Computed values

compound	space group	functional	volume per atom [Å3/atom]	lab value
InSn2Te3	P-3m1	PET-MAD-S 1.6 (machine-learned potential)	31.8	-
ordered Mg0.25Zn1.75Ge	P-43m	PET-OMAD-S (machine-learned potential)	17.9	-
AgNiP	F-43m	WC	14.7	-
Cs2RbSbF6	Fm-3m	r2SCAN	22.8	-
VPbO2	R-3m	r2SCAN	14.5	-
SrAl2O4	C2	r2SCAN	13.8	SrAl2O4 (P21): volume 13.71 Å³/atom (diffraction)
ZrTiSi2O8	C222	GAM	11.0	-
SrCa2Cd	P4mm	PBEsol	36.3	-